{"formula": "Pb2Si3C3Sn2", "sg": "R3m", "case": "at 12 GPa", "xc": "DFT-LDA", "atomic volume [A^3/atom]": 15.8}
{"formula": "Sn4S7Se", "sg": "P3m1", "case": "+1.2% biaxial strain in the (0001) plane", "xc": "HSE06@PBE", "theoretical bandgap [eV]": 1.53}
{"formula": "Cd6S2Se3Te", "sg": "P3m1", "xc": "PET-MAD-S 1.6 (machine-learned potential)", "min. optical phonon freq. at Γ (imag. as negative) [cm^-1]": 21.56}
{"formula": "Mn3IrCu2Al6", "sg": "P2/m", "case": "at 4.5 gigapascals", "xc": "revTPSS", "magnetization M [Bohr magnetons per atom]": 0.52}
{"formula": "Co2Si", "sg": "P63/mmc", "xc": "DFT (PBE)", "density of states within about 0.2 eV of the Fermi energy [states/eV per atom]": 0.933}
{"formula": "WSeTe", "sg": "P-6m2", "xc": "vdW-DF", "formation enthalpy [eV/atom]": -0.13}
{"formula": "MgTe", "sg": "Fm-3m", "xc": "PBE+D3(BJ)", "theoretical bandgap [eV]": 0.40, "experiment": "MgTe (F-43m): band gap = 3.67 eV (2 K)"}
{"formula": "CuInSn", "sg": "I4mm", "xc": "rSCAN", "density of states within about 0.2 eV of the Fermi energy [states/eV per atom]": 0.413}
{"formula": "K4CdP2", "sg": "R-3m", "case": "uniaxial strain ε = -1.6% along [11-20]", "xc": "SevenNet-l3i5 (machine-learned potential)", "strain energy [meV atom⁻¹]": 0.688, "uniaxial tensile stress (negative in compression) [GPa]": -0.374}
{"formula": "Cs2TlBiBr6", "sg": "Fm-3m", "case": "(001) in-plane biaxial strain of -1.5%", "xc": "HSE06@PBE", "theoretical bandgap [eV]": 2.04}
{"formula": "CaMnCo10", "sg": "P6/mmm", "xc": "rev-vdW-DF2", "atomic volume [A^3/atom]": 12.8}
{"formula": "NbTiSi2", "sg": "Pmmm", "xc": "DFT (PBE)", "formation enthalpy [eV/atom]": -0.44}